First-principles data

PBEsol+DMFT run on CrRbCl3 (space group #2), neutral missing Cr atom (4-fold site), 30-atom cell (remark: not the ground state) finished: largest lasting moment of a d shell in the paramagnet = 3.946 μB, largest instantaneous moment of a d shell = 4.002 μB
DFT-HSE06 run on URbO3 (space group #221) finished: largest spin moment on one atom = 1.072 μB [measured: ordered moment 0.2 μB (for U, low-temperature neutron powder diffraction)]